First-principles data

Compound, Symmetry, System, Functional, Remark, Result, experimental value
tetragonal Al₄Fe₅Si, P4/mmm, +1.5% equibiaxial strain in (110), DFT-PBEsol, -, total magnetic moment per atom 0.25 μB per atom, -
VGe2, I4/mmm, +1.8% shear strain between [001] and [110], DFT (r2SCAN), -, mean distance to the closest neighbouring atom 2.631 angstrom; shortest V nearest-neighbour distance 2.631 angstrom; d_max from V to its first coordination shell 2.773 angstrom, -
fcc Ir, -, "+1.6% biaxial strain parallel to (111), zero out-of-plane strain", GFN1-xTB (tight binding), -, ΔE vs. the undeformed cell 12.02 meV per atom; avg. in-plane stress (+ = tension) 7.088 GPa, -
monoclinic Al₂GaN₄Sc, Pm, -, DD-RSH-CAM, -, calculated minimum direct band gap 4.806 eV, -
Hf2CoPtGe2, P3m1, -, HISS+SOC, -, calculated band-gap energy 0.00 eV, -
CuPt-ordered AsIn₂P, -, -, hybrid DFT (HSE06), -, calculated band-gap energy 0.76 eV, -
Ti6CN5, P-31m, -, PET-MAD-S 1.6 (machine-learned potential), -, c44 130.4 GPa; ν_VRH 0.227; longitudinal acoustic velocity (polycrystalline average) 9.515 km/s; S-wave velocity of the polycrystalline material 5.652 km/s; Debye temperature derived from elastic moduli 877.2 K, -
monoclinic LiLu₂O₆Ta, P2₁/c, keeping the LiLa₂TaO₆ lattice, HSE06+BSE, doubtful, lowest direct exciton binding energy 0.899 eV; lowest bright exciton energy 4.864 eV; 589 nm refractive index with excitonic contributions included 2.113, -
MnPd2In, Fm-3m, -0.75% biaxial strain in the (001) plane, hybrid DFT (HSE06), -, lowest Γ-point phonon frequency excluding acoustic modes (imaginary reported as negative) 102.4 cm^-1, -
tetragonal Ga₆NbTi, P4/mmm, -, WC, -, formation energy from the elements -0.39 eV atom⁻¹, -
monoclinic Ge₂Pb₇Sn₃, Cm, -, DFT (r2SCAN), -, average distance from the Pb site to its 4 nearest neighbors 2.922 angstrom, -
MgBeSnPbP2As2, P1, -, DFT (r2SCAN), -, calculated band-gap energy 0.30 eV, -
α-Cl₆W, -, -, HSE06+D3, without LO-TO splitting, highest-frequency Γ mode without LO–TO splitting 418 cm^-1, "highest zone-centre phonon 409 cm⁻¹ (powder, 295 K, FT-Raman)"
tetragonal Cu₂GeMgTe₄, I4̄2m, "+4.5% biaxial strain parallel to (001), zero out-of-plane strain", DFT (r2SCAN), -, mean distance to the closest neighbouring atom 2.693 angstrom; shortest Te nearest-neighbour distance 2.655 angstrom; d_max from Te to its first coordination shell 2.912 angstrom, -
monoclinic Ge₅SiSn₂, Cm, -, PET-OMat-S (machine-learned potential), -, volume 26.4 Å³ per atom, -
triclinic InSb₂Se, P1̄, -, DFT-PBEsol, -, calculated band-gap energy 0.00 eV, -